Within hybrid DFT (HSE06), Sn2YZn in #129 (+0.5% biaxial strain in the (001) plane) is found to have a calculated band-gap energy of 0.00 eV.

Within MS0, L12 Pt3Sn (+2% biaxial strain in the (001) plane) is found to have a DOS within ~0.2 eV of EF of 0.287 states/eV per atom, an average Fermi velocity of 3.539 10⁵ m/s, a strain energy per atom of 11.65 meV/atom and a direction-averaged in-plane stress σip (positive for tension) of 5.082 GPa.

As measured, CO2 (Pa-3) at ambient pressure has a volume of 14.82 Å³/atom (150 K, diffraction). Within PBEsol+D3(BJ), CO2 in #136 (at 6 GPa) is found to have a V/N of 10.5 Å³ per atom.

Within hybrid DFT (HSE06), Ta2SiC in P63/mmc is found to have a bulk elastic modulus of 242 GPa.

Within PET-OMat-S (machine-learned potential), BaSrCu4 in Immm is found to have a softest optical mode frequency at q = 0 (negative if unstable) of 59.40 cm⁻¹.

ordered Hf0.5Ti0.5Ge in #166 was studied in TPSS, where its DOS within ~0.2 eV of EF equals 0.275 states/eV per atom and its average Fermi velocity equals 4.103 10⁵ m/s.

Within SevenNet-l3i5+D3(BJ) (machine-learned potential), Al2As2Ga3InP4 in #8 is found to have a bulk elastic modulus of 73 GPa.

Within hybrid DFT (HSE06), B2GeNb4Sn in #187 is found to have a V/N of 15.5 Å³ per atom.